Calculated properties

With HSE06 + spin-orbit coupling, we obtain for a GaSb0.4375As0.5625/In0.625Al0.25Ga0.125As heterostructure on InP(001) a ΔEc (In0.625Al0.25Ga0.125As relative to GaSb0.4375As0.5625) of -0.240 eV, a ΔEv (GaSb0.4375As0.5625 relative to In0.625Al0.25Ga0.125As) of 0.473 eV, a calculated energy gap of GaSb0.4375As0.5625 of 0.690 eV and a calculated energy gap of In0.625Al0.25Ga0.125As of 0.924 eV. Calculations on tetragonal Ba3SiO5(001) covered by cubic Mo(100) with r2SCAN+rVV10 yield a minimum distance across the interface d_min of 2.06 Å and an interface dipole Δ of 3.44 eV. Calculations on cubic Cu(110) covered by cubic HfC(100), fit 3 with r2SCAN+rVV10 yield a work of separation per unit area of 2.43 J m⁻², a minimum distance across the interface d_min of 1.94 Å and a CPD of -0.475 eV. With r2SCAN+rVV10, we obtain for orthorhombic GeSe(100) covered by cubic Ta(100) a minimum distance across the interface d_min of 2.48 Å and an interface dipole Δ of 0.283 eV. Calculations on orthorhombic Bi2GeO5(100) covered by cubic Pt(100), fit 2 with r2SCAN+rVV10 yield a minimum distance across the interface d_min of 2.06 Å and an interface dipole Δ of 0.556 eV. With r2SCAN+rVV10, we obtain for rhombohedral RbTmO2(0001) covered by cubic ZnSe(110), fit 2 a work of separation per unit area of 0.222 J m⁻², a minimum distance across the interface d_min of 3.68 Å and an interface dipole Δ of 2.24 eV. Calculations on trigonal SiO2(10-10) covered by cubic BN(110) with r2SCAN+rVV10 yield a minimum distance across the interface d_min of 1.42 Å and an interface dipole Δ of -1.57 eV. With r2SCAN+rVV10, we obtain for Fm-3m PbSe(100) on R-3m LaCuO2(01-12) a work of separation per unit area of 0.577 J m⁻², a minimum distance across the interface d_min of 2.39 Å and an interface dipole Δ of 0.538 eV. Calculations on TaTc on amorphous ZrO2 with r2SCAN (remark: a learned potential made the glass; this method failed a lab check: effective work function on HfO₂) yield an effective work function (EWF) of 4.01 eV. Calculations on tetragonal Pa3Al [No. 139] with r2SCAN yield an atomic volume of 22.8 Å³ per atom. With r2SCAN+rVV10, we obtain for tetragonal Fe2B(101) covered by tetragonal MnPt(001) a minimum distance across the interface d_min of 2.23 Å. Calculations on the Si-terminated La2SiO5(010) (X1 oxyorthosilicate type)–Ir(111) interface with r2SCAN+rVV10 (remark: this method failed a lab check: a work of adhesion's change between two substrates) yield an interface separation energy of 1.10 J m⁻², a work of adhesion (limited to the metal's work of cohesion) of 1.10 J m⁻² and a Young's contact angle of 128 °. With HSE06, we obtain for BaB2S4 [Cc] a calculated energy band gap of 3.59 eV. Calculations on hexagonal MoSe2(0001) covered by triclinic Ca2V2O7(001) with r2SCAN+rVV10 yield a work of separation per unit area of 0.353 J m⁻², a minimum distance across the interface d_min of 2.92 Å and an interface dipole Δ of -0.00284 eV. With r2SCAN, we obtain for the (100) facet of monoclinic Zn2Sn2Sb3N [No. 5] a surface energy γ of 0.42 J m⁻². Calculations on Mo0.5W0.5S2 on PbFI with r2SCAN+rVV10 with HSE06 band edges (remark: this method failed a lab check: barrier for holes) yield a ΔEv (PbFI relative to Mo0.5W0.5S2) of -0.896 eV. Calculations on SiC(111)B (F-43m) covered by orthorhombic KCuO2(110) with r2SCAN+rVV10 yield a work of separation per unit area of 1.93 J m⁻², a minimum distance across the interface d_min of 1.51 Å and an interface dipole Δ of -2.48 eV. With r2SCAN+rVV10 with HSE06 band edges, we obtain for P42/nmc HfO2(001) on Fd-3m Si(100) a ΔEv (HfO2 relative to Si) of -4.35 eV and a ΔEc (HfO2 relative to Si) of 0.839 eV. Experimentally, the interface of Si with HfO2 has a valence band offset of 3.04 eV (Si's edge is the higher, high-k gate stack on Si) and a conduction band offset of 1.48 eV (HfO2's edge is the higher, high-k gate stack on Si). With r2SCAN+rVV10, we obtain for P63/mmc Ti2AlN(0001) on P-3m1 CaMg2As2(0001) (remark: this method failed a lab check: work of separation) a work of separation per unit area of 1.98 J m⁻². With r2SCAN+rVV10, we obtain for tetragonal Sn(100) covered by cubic MgAg(110) a work of separation per unit area of 1.36 J m⁻², a minimum distance across the interface d_min of 2.79 Å and a CPD of 0.00881 eV. Calculations on I-42d SiO2(110) on F-43m BeTe(100) with r2SCAN+rVV10 with HSE06 band edges yield a ΔEv (SiO2 relative to BeTe) of -4.38 eV and a ΔEc (SiO2 relative to BeTe) of 1.06 eV. Calculations on Hf3Zn/SiO2 with r2SCAN with HSE06 band edges (remark: a learned potential made the glass; doubtful) yield a barrier height ΦBp of 5.45 eV. Calculations on rhombohedral Sb(0001) covered by cubic LaH2(111) with r2SCAN+rVV10 yield a work of separation per unit area of 0.835 J m⁻², a minimum distance across the interface d_min of 2.95 Å and a CPD of -1.45 eV. Calculations on Sn/ZrO2 with r2SCAN (remark: a learned potential made the glass) yield a separated-electrode WF of 4.19 eV and an unrelaxed work of separation of 0.521 J m⁻². Calculations on TiSi2 on CdSe(000-1) with r2SCAN yield an interface energy of 0.757 J m⁻². Calculations on the tetragonal Si3Ge(112) [diamond structure (110)]/SiO2(101) (P4_32_12) heterointerface, fit 2 with r2SCAN+rVV10 with HSE06 band edges yield a ΔEv (Si3Ge relative to SiO2) of 3.96 eV and a ΔEc (Si3Ge relative to SiO2) of -2.81 eV. With r2SCAN+rVV10, we obtain for cubic Sr3SnO(100) covered by cubic HfN(100) a work of separation per unit area of 1.27 J m⁻², a minimum distance across the interface d_min of 2.74 Å and a CPD of -1.26 eV. Calculations on the orthorhombic LaYO3(100)/tetragonal PbBrF(001) heterointerface with r2SCAN+rVV10 with HSE06 band edges yield a ΔEv (LaYO3 relative to PbBrF) of -0.410 eV and a ΔEc (LaYO3 relative to PbBrF) of 2.68 eV. With r2SCAN, we obtain for Mg in Pt at 600 K a Gibbs free energy of grain boundary segregation of 0.039 eV, a lowest site segregation energy ΔE_seg of -0.188 eV and a volume change per solute atom of -0.526 Å^3. With r2SCAN+rVV10, we obtain for tetragonal CuInSe2(110) covered by monoclinic Y2Si2O7(010) a work of separation per unit area of 0.696 J m⁻², a minimum distance across the interface d_min of 2.15 Å and an interface dipole Δ of -1.64 eV. With r2SCAN+rVV10, we obtain for the Ta2O5(110) (B-type pentoxide type)–Ir(111) interface an interfacial distance of 2.13 Å. Calculations on CsCl-type RhGa with r2SCAN yield a ΔEf of -0.73 eV atom⁻¹. Experiment gives it a formation enthalpy of -146.4 kJ/mol (powder, high-temperature direct synthesis calorimetry).